DFT results

bixbyite scandium oxide; r2SCAN0; atomic volume 12 Å^3/atom; vs experiment: volume = 11.89 Å³/atom (296 K, diffraction)
D03 triiron silicide; rVV10; atomic volume 11 Å^3/atom; vs experiment: volume = 11.24 Å³/atom (diffraction)